First-principles data

Formula, Space group, System, measured, Functional, Remark, Result
orthorhombic CoRhPt2Cu2, Pmm2, with the lattice vectors of CoRhNi2Cu2, -, PBE, -, electronic DOS in a window of about ±0.2 eV centered on the Fermi energy 1.042 states/eV per atom; spin polarisation near the Fermi level -23.83 %; largest local magnetic moment (spin contribution) 1.641 μB
monoclinic Zn4SSe3, Cc, -, -, r2SCAN, -, average volume per atom 21.9 Å^3/atom
trigonal Mn2NiO3, P-3m1, -0.8% axial strain in the [0001] direction, -, PBEsol, "doubtful: the cells may differ in a second way, such as a distortion that only some of them made, so their differences needn't come from the stated change", net magnetic moment μ 1.32 Bohr magnetons per atom
orthorhombic Ta2WSi6, C222, -, -, optB88-vdW, -, electronic DOS in a window of about ±0.2 eV centered on the Fermi energy 0.285 states/eV per atom
MgLa6Zn, P4/mmm, -, -, PET-OMAD-S (machine-learned potential), -, G_VRH 11.94 GPa; Young's modulus E in the Hill approximation 32.07 GPa; elastic tensor component C11 48.98 GPa; elastic tensor component C12 29.52 GPa; elastic tensor component C13 25.42 GPa; elastic tensor component C33 48.49 GPa
orthorhombic WO3, Cmcm, -, WO3 (P21/c): band gap 2.7 eV, PBEsol, -, calculated band gap 0.68 eV
rhombohedral MgZnO2, R3m, "(10-10) biaxial strain, ε = +2%", "MgZnO2 (alloy, P63mc): band gap 4.5 eV (film)", PBE0@PBE, -, calculated band gap 3.92 eV
trigonal W2SnS6, P3m1, -, -, PBE+D3(BJ), -, calculated band gap 0.00 eV
orthorhombic InGaAsSb, Pmm2, -1.5% axial strain in the [010] direction, -, PBEsol, -, unit cell dimension a 4.288 Å; unit-cell edge length b 4.265 Å; c lattice constant 6.165 Å; mass density 5.614 g/cc; mean NN distance 2.576 Å; shortest bond length from In to its first coordination sphere 2.635 Å
V2O5, -, 2D form, -, PBE, -, ionisation energy 8.80 eV
hexagonal Tb2NdMn11B4, P6/mmm, -, -, PBE, -, average volume per atom 13.2 Å^3/atom
BiCl3, -, sheet, -, LDA, -, electron effective mass m* 0.68 m0
HfSnO4, Cmmm, -1.2% uniaxial strain along [100], -, PBEsol, -, lowest zone-centre optic mode frequency (negative when imaginary) 114.0 cm^-1
orthorhombic K4Ag2AsBi, Amm2, "(001) biaxial strain, ε = +3%", -, PBEsol, doubtful, mean electronic dielectric constant ε∞ 7.707; zero-frequency electronic refractive index (directional average) 2.776
trigonal HfSiC2, P3m1, -, -, PET-OMat-S (machine-learned potential), -, lowest zone-centre optic mode frequency (negative when imaginary) 38.29 cm^-1
orthorhombic Sn2SiGeO8, Pmmm, "(001) biaxial strain, ε = -1%", -, AM05, -, electron effective mass m* 0.20 m0